| Formula | Symmetry | Case | Theory | Result | experiment |
|---|---|---|---|---|---|
| cesium tetrachloromercurate | Pnma, no. 62 | - | hybrid DFT (HSE06) | computed least direct gap 4.43 eV | - |
| cementite (iron carbide) | - | - | DFT (PBEsol) | lattice constant a 4.938 Å; lattice constant b 6.680 Å; lattice constant c 4.372 Å | a = 5.09 Å (oP16, on the paper's own axes) |
| EuSe2 | I4/mcm | - | DFT (PBE) | volume 26.1 Å³ per atom | - |
| rock-salt MgS | Fm-3m | - | revPBE+D3 | isotropic shear modulus 62.5 GPa; isotropic Young's modulus 150 GPa; isotropic Poisson's ratio 0.202; elastic constant C11 178 GPa; elastic constant C12 36.9 GPa; elastic constant C13 36.9 GPa | - |
| T′-Nd2CuO4 | I4/mmm | on the r2SCAN+U structure | r2SCAN+U with independent particles and HSE06's gap, at 589 nm | refractive index 2.27; birefringence 0.383 | - |
| BaCrO4 | Pnma | - | PBE+U | formation energy -2.52 eV per atom | formation enthalpy = -1428 kJ/mol (298 K) |
| fersmite (calcium metaniobate) | - | - | PBE0 | electronic permittivity 4.05 | - |
| alpha-tantalum | - | - | r2SCAN+D3 | lattice constant a 3.290 Å | a = 3.3 Å (cubic) |
| CaCu5-type LaNi5 | P6/mmm | - | HSEsol | bulk modulus 142 GPa | bulk modulus = 126.8 GPa (single crystal) |
| beta-pyrochlore CsO6Os2 | - | - | revTPSS | longitudinal speed of sound 5.76 km/s; transverse speed of sound 3.35 km/s; Debye temperature 450 K | Debye temperature = 232 K (β-pyrochlore) |
| CsCl-type CuY | - | - | DFT (PBEsol) | volume 20.1 Å³ per atom | - |
| samarium scandate | Pnma, no. 62 | - | HSE06+D3 | lattice constant a 5.721 Å; lattice constant b 7.881 Å; lattice constant c 5.462 Å | a = 5.762, b = 7.967, c = 5.534 Å (diffraction, on the paper's own axes) |
| bismoclite (bismuth oxychloride) | - | - | DFT (PBE) | lattice constant a 3.911 Å; lattice constant c 8.156 Å | a = 3.892, c = 7.376 Å (tetragonal, powder, XRD) |
| S11Ta2Tl4 | P-1, no. 2 | - | B3LYP | formation energy -0.71 eV per atom | - |
| Dy-211 (BaCuDy2O5) | - | - | DFT (PBEsol) | static dielectric constant 21.1 | static permittivity = 14.9 (ceramic, microwave frequency) |
| titanium nitride | - | - | DFT (r2SCAN) | cohesive energy 6.68 eV per atom | cohesive energy = 305 kcal/mol |
| PdH | Fm-3m | - | AM05 | elastic constant C33 246 GPa; elastic constant C44 67.0 GPa; elastic constant C66 67.0 GPa | - |
| germanium | - | - | r2SCAN0 | Debye temperature 394 K | Debye temperature = 360 K (3-layer polytype, calorimetric, fitted where Cm = half of 3R) |
| epsilon-Cu3Sn | Cmcm, no. 63 | - | PET-MAD (a learned potential that was trained on r2SCAN), at its own relaxed structure and not DFT's | formation energy 0.03 eV per atom | Cu3Sn (ε): formation enthalpy = -33 kJ/mol (298 K) |
| TiRh | P4/mmm | - | BEEF-vdW | formation energy -0.73 eV per atom | TiRh (phase not stated): formation enthalpy = -0.741 eV/atom (calorimetry at 1400 K, high-temperature mixing calorimetry) |
| chalcopyrite CdGeP2 | I-42d | on the r2SCAN structure | G0W0 from r2SCAN, plus r2SCAN's shift by spin-orbit coupling | computed band gap 1.64 eV | band gap = 1.8 eV |
| L12 AuCu3 | Pm-3m, no. 221 | - | DFT (PBEsol) | volume 12.8 Å³ per atom | volume = 13.08 Å³/atom (diffraction) |
| spinel mercury chromium selenide | - | - | BLYP | spin moment of Cr 2.90 μB | ordered moment = 3 μB (for Cr, 2 K, saturation magnetization per Cr ion) |
| hexagonal chromium monohydride | P6_3/mmc, no. 194 | - | DFT (r2SCAN) | formation energy 0.04 eV per atom | formation enthalpy = -6 kJ/mol (298 to 423 K) |